| compound | space group | system | theory | remark | result | measured |
|---|---|---|---|---|---|---|
| Cu3SbSe4 | Pc | - | SCAN+rVV10 | doubtful: it includes the strain energy of another functional's geometry | energy relative to the I-42m ordering 57.81 meV per atom | - |
| tetragonal Hf<sub>2</sub>MnAu<sub>9</sub> | P4/mmm, #123 | using the Nb<sub>2</sub>MnAu<sub>9</sub> cell parameters | optPBE-vdW | - | magnetic moment 0.38 μ_B/atom | - |
| cubic SiN<sub>2</sub> | Pa-3, #205 | - | HSE06 | - | cell parameter a 4.419 angstrom; mass density 4.317 g/cm³; avg. NN distance r<sub>NN</sub> 1.598 angstrom; shortest N nearest-neighbour distance 1.454 angstrom; distance from nitrogen to the furthest atom in its first coordination sphere 1.454 angstrom | a = 4.437 Å |
| monoclinic Rb<sub>2</sub>Na<sub>3</sub>Br<sub>5</sub> | C2/m, #12 | - | RS-DDH | - | calculated energy band gap 6.84 eV | - |
| monoclinic SrCaTeO<sub>5</sub> | Cm, #8 | - | PBEsol | without LO-TO splitting | ω<sub>max</sub>(Γ) 729 cm-1 | - |
| hexagonal Cu<sub>3</sub>Sn | P6<sub>3</sub>/mmc, #194 | (11-20) biaxial strain, ε = -2.4% | PBEsol | - | reflectance R at λ = 589 nm 63.40 %; real refractive index (589 nm) 2.777; k (589 nm) 4.010; real refractive index (193 nm) 1.168; k (193 nm) 2.138 | - |
| MgCdZn2O4 | R3m | +3% biaxial strain in the (11-20) plane | PBEsol | - | V/N 13.3 Å^3/atom | - |
| AuAgIn2 | P3m1 | - | r2SCAN+rVV10 | doubtful: it includes the strain energy of another functional's geometry | enthalpy of formation 0.01 eV per atom | - |